formula; symmetry; case; theory; remark; result; experiment
wurtzite H4NF; -; -; DFT-r2SCAN; -; electron effective mass m* 0.63 mₑ; -
Sn2SiGe3; P3m1; -1% biaxial strain in the (0001) plane; PET-MAD-S 1.6 (machine-learned potential); -; "strain-induced change in total energy 1.982 meV/atom; average in-plane stress (σ_xx + σ_yy)/2 (tensile > 0) -1.225 GPa"; -
ZrCoN2; R-3m; -; DFT-PBEsol; not the ground state; formation energy from the elements -0.84 eV atom⁻¹; -
CoGa; Pm-3m; on the lattice of RuGa; DFT-r2SCAN; -; "near-Fermi-level density of states (DOS, window half-width ≈ 0.2 eV) 0.619 states/eV per atom; mean magnitude of the group velocity on the Fermi surface 4.730 10⁵ m/s; spin polarisation of the electronic states near the Fermi level -22.33 %; largest atomic spin magnetic moment 0.883 μ_B"; -
La2SbF2Cl; P4mm; on the lattice of La2AsF2Cl; DFT-PBE; -; single-crystal elastic constant C44 24.88 GPa; -
HfSi2N4; Pm; same cell size and shape as GeSi2N4; GLLB-SC; -; theoretical lowest direct band-gap energy E_dir 4.174 eV; -
PtPb; P63/mmc; -; DFT (LDA); -; "near-Fermi-level density of states (DOS, window half-width ≈ 0.2 eV) 0.511 states/eV per atom; mean magnitude of the group velocity on the Fermi surface 7.567 10⁵ m/s"; -
PbHgS2; P-4m2; -; DFT-PBE; -; formation energy from the elements -0.23 eV atom⁻¹; -
8H-SiC; P63mc; +0.75% uniaxial strain along [11-20]; DFT-PBE; -; volume 10.6 Å³ per atom; unstrained SiC (8-layer polytype, P63mc): volume = 10.34 Å³/atom (diffraction)
Si2N2O; Cmc21; -3% biaxial strain in the (010) plane; DFT-r2SCAN; -; "strain-induced change in total energy 23.21 meV/atom; average in-plane stress (σ_xx + σ_yy)/2 (tensile > 0) -10.48 GPa"; -
MnFeTe2; P-3m1; +1% uniaxial deformation along [0001], cell otherwise fixed; DFT-PBE; -; "mean magnitude of the group velocity on the Fermi surface 3.562 10⁵ m/s; largest atomic spin magnetic moment 3.567 μ_B"; -
GaAlN2; P-6m2; -; PET-OMAD-S (machine-learned potential); -; lowest zone-centre optic mode frequency (negative when imaginary) -254.7 cm⁻¹; -
rock-salt niobium(IV) carbide; -; -; BLYP; -; volume 11.7 Å³ per atom; volume = 11.16 Å³/atom (diffraction)
Cs2InAlCl6; Fm-3m; same cell size and shape as Cs2InAlBr6; DFT (LDA); -; "single-crystal elastic constant C11 22.82 GPa; single-crystal elastic constant C12 4.56 GPa; single-crystal elastic constant C44 0.28 GPa"; -
indium(II) sulfide (InS); -; nanosheet; SCAN; -; EA 4.66 eV; -
zinc tin trioxide (ZnSnO3); R3c; (0001) in-plane biaxial strain of +2%; PBE+D3(BJ); -; volume 11.9 Å³ per atom; -
fluorite-type copper dialuminide; -; -; DFT-PBE; -; "near-Fermi-level density of states (DOS, window half-width ≈ 0.2 eV) 0.284 states/eV per atom; mean magnitude of the group velocity on the Fermi surface 11.36 10⁵ m/s"; -
scandium orthoaluminate (ScAlO3); R-3c; -; DFT-PBEsol; -; electron effective mass m* 2.10 mₑ; -
ordered AlP0.5As0.5; R3m; -; DFT-PBE; -; electron effective mass m* 0.32 mₑ; -
Pd2Au3Ag; C2/m; (001) in-plane biaxial strain of +0.5%; EAM (force field); -; "strain-induced change in total energy 0.544 meV/atom; average in-plane stress (σ_xx + σ_yy)/2 (tensile > 0) 1.065 GPa"; -
Co3PtSi4; R3; +2% [0001] uniaxial strain; LAK; -; near-Fermi-level density of states (DOS, window half-width ≈ 0.2 eV) 0.433 states/eV per atom; -
potassium tetrabromopalladate (K2PdBr4); I4/mmm; -; PW91; doubtful; near-Fermi-level density of states (DOS, window half-width ≈ 0.2 eV) 0.210 states/eV per atom; -
TaNb4N5; R-3m; -; SevenNet-0 (machine-learned potential); -; "single-crystal elastic constant C44 66.84 GPa; Hill-averaged Poisson ratio 0.413; isotropic aggregate V_P 5.565 km/s; transverse sound velocity v_t of the polycrystalline aggregate 2.141 km/s; Debye temperature derived from elastic moduli 323.6 K"; -
Sn2Si3; Cm; -1% biaxial strain in the (001) plane; DFT-PBE; -; "near-Fermi-level density of states (DOS, window half-width ≈ 0.2 eV) 0.070 states/eV per atom; strain-induced change in total energy 2.063 meV/atom; average in-plane stress (σ_xx + σ_yy)/2 (tensile > 0) -1.181 GPa"; -
RuCoSi4; R-3m; at 5 GPa; DFT-PBEsol; -; volumetric strain -2.499 %; -
cubic cesium tin tribromide; Pm-3m; (111) in-plane biaxial strain of -1.2%; PET-MAD-S 1.6 (machine-learned potential); -; "strain-induced change in total energy 0.927 meV/atom; average in-plane stress (σ_xx + σ_yy)/2 (tensile > 0) -0.315 GPa"; -
ordered NbAs0.5P0.5; Cc; (001) in-plane biaxial strain of +1.6%, no out-of-plane cell relaxation; DFT-PBEsol; -; "strain-induced change in total energy 11.41 meV/atom; average in-plane stress (σ_xx + σ_yy)/2 (tensile > 0) 7.059 GPa"; -
NaTl-type lithium aluminide; -; (111) in-plane biaxial strain of +2%, no out-of-plane cell relaxation; DFT-PBE; without LO-TO splitting; highest-frequency Γ mode without LO–TO splitting 381 cm⁻¹; -
ordered Rb0.5Li0.5S; P3m1; -; HSE06@PBE; -; theoretical band gap E_g 2.18 eV; -
Ge2CO2; -; nanosheet, biaxial strain ε_∥ = +1.5%; PET-MAD-S 1.6 (machine-learned potential); without LO-TO splitting; highest-frequency Γ mode without LO–TO splitting 816 cm⁻¹; -
RhAuPb4; I422; (001) in-plane biaxial strain of +2%; DFT-PBE; -; "length of lattice vector a 7.256 Å; c-axis length 5.760 Å; ρ 12.36 g/cm³; mean nearest-neighbour (NN) spacing 3.015 Å; minimum first-shell coordination distance d_min of Pb 3.083 Å; longest Pb bond length in the first coordination shell 3.855 Å"; -
ScYO3; P3m1; at a pressure of 10 GPa; SevenNet-0 (machine-learned potential); -; volume 11.9 Å³ per atom; -